First-principles data

Compound & Space group & Case & Theory & Remark & Result & measured \\
\hline
GeSiO$_4$ & I4$_1$md & ε_[001] = +0.75%, uniaxial & DFT (PBEsol) & - & electron effective mass m* 0.34 m_e & - \\
ScGaZnO$_4$ & R3m & in the InGaZnO$_4$ lattice & DFT (PBE) & - & average nearest-neighbour interatomic distance 2.017 Å; average of the 6 shortest interatomic distances from the Sc site 2.189 Å & - \\
GaLuO$_3$ & Imm2 & - & r2SCAN+D3(BJ) & doubtful & hole conductivity effective mass (directional harmonic mean) 1.499 m_e & - \\
HfTi$_3$Si$_2$Ge$_2$ & Pm & biaxially strained by -2.25% in the (001) plane & r2SCAN+rVV10 & - & electronic density of states near the Fermi level (within about 0.2 eV) 0.305 states/eV per atom & - \\
Zn$_2$HfTiO$_6$ & C2/m & - & DFT (PBE) & - & calculated electronic band gap 2.36 eV & - \\
Rh2O3 & R-3c & - & HSE06@PBE & - & calculated electronic band gap 1.97 eV & band gap 1.4 eV (I) \\
Cu$_2$AuSn & Fm$\bar{3}$m & - & DFT (PBE) & - & cell volume per atom 16.4 Å3/atom & - \\
In$_2$ClBr & - & atomically thin sheet & DFT (PBE) & doubtful & valence band maximum below the vacuum level 4.93 eV & - \\
Pb2NbZrO6 & P4/mmm & -3% biaxial strain in the (001) plane & PET-MAD-S 1.6 (machine-learned potential) & - & cell volume per atom 13.3 Å3/atom & - \\
rock-salt niobium mononitride & - & - & DFT (PBE) & - & elastic stiffness c44 84.20 GPa; Poisson's ratio (Hill) 0.309; longitudinal wave velocity of the polycrystalline aggregate 7.710 km s⁻¹; S-wave velocity of the polycrystalline material 4.051 km s⁻¹; Debye characteristic temperature from elastic data 610.4 K & C44 117 GPa (295 K, neutron scattering), Poisson's ratio 0.26 (sound velocity), Debye temperature 363 K (calorimetric, heat capacity); NbN (hexagonal epsilon-NbN, P63/mmc): longitudinal speed of sound 8.77 km/s (ceramic, 300 K, ultrasonic interferometry), transverse speed of sound 4.91 km/s (ceramic, 300 K, ultrasonic interferometry) \\
EuZn$_2$CSe & P3m1 & - & DFT (PBE) & - & a 3.863 Å; lattice parameter c 7.063 Å; density ρ 6.798 g/cm^3; average nearest-neighbour interatomic distance 2.335 Å; shortest Zn–X distance (X in the first shell) 2.060 Å; distance from zinc to the furthest atom in its first coordination sphere 2.269 Å & - \\
FeCoNi$_2$ & Pmma & - & DFT (PBEsol) & - & distance from cobalt to the furthest atom in its first coordination sphere 2.469 Å & - \\
Sn$_3$SSe$_5$ & P3m1 & ε_[0001] = -4.5%, uniaxial & PBE+D3(BJ) & - & a 3.835 Å; lattice parameter c 17.09 Å; density ρ 5.973 g/cm^3; average nearest-neighbour interatomic distance 2.700 Å; shortest Se–X distance (X in the first shell) 2.716 Å; distance from selenium to the furthest atom in its first coordination sphere 2.723 Å & - \\
Pb$_8$S$_2$Se$_5$Te & Pm & - & DFT (r2SCAN) & - & calculated smallest direct gap 0.524 eV & - \\
Hg4Zn4S5Se3 & Cm & - & DFT (PBEsol) & - & E$_{form}$ -0.44 eV/atom & - \\
Pb$_2$RuTaO$_6$ & P4/mmm & - & MACE-MPA-0 (machine-learned potential) & - & cell volume per atom 13.4 Å3/atom & - \\
CuBiSCl$_2$ & Cmcm & - & PBEsol+D3(BJ) & - & electron effective mass m* 0.39 m_e & - \\
InGaSb$_2$ & P3m1 & +3% [11$\bar{2}$0]/[1$\bar{1}$00] shear strain & DFT (PBE) & - & strain energy 2.052 meV per atom; shear component of the stress tensor 0.648 GPa & - \\
Ga$_2$AlAs$_3$ & P3m1 & - & DFT (PBE) & - & density ρ 4.538 g/cm^3; average nearest-neighbour interatomic distance 2.490 Å; a 4.072 Å; lattice parameter c 9.970 Å; average of the 4 shortest interatomic distances from the Ga site 2.497 Å & - \\
Cs2Al2SO3 & R-3m & -0.75% biaxial strain in the (0001) plane & HSE06@PBE & - & calculated smallest direct gap 4.892 eV & - \\
NiAl$_2$ & P$\bar{3}$m1 & - & DFT (PBE) & - & cell volume per atom 13.9 Å3/atom & - \\
Sn$_2$GeSe$_6$ & P$\bar{3}$1m & biaxially strained by +2.4% in the (0001) plane & MACE-MPA-0+D3(BJ) (machine-learned potential) & - & wavenumber of the lowest-lying optical phonon at the Brillouin zone centre (negative if imaginary) 47.58 cm-1 & - \\
Zr$_3$Mo$_3$Si$_2$ & R32 & biaxially strained by +2% in the (0001) plane & PBEsol+SOC & - & electronic density of states near the Fermi level (within about 0.2 eV) 1.019 states/eV per atom & - \\
TiSi & Cmmm & +4.5% biaxial strain in the (010) plane, other dimensions held & DFT (PBEsol) & - & average nearest-neighbour interatomic distance 2.743 Å; shortest Ti–X distance (X in the first shell) 2.743 Å; distance from titanium to the furthest atom in its first coordination sphere 2.853 Å & - \\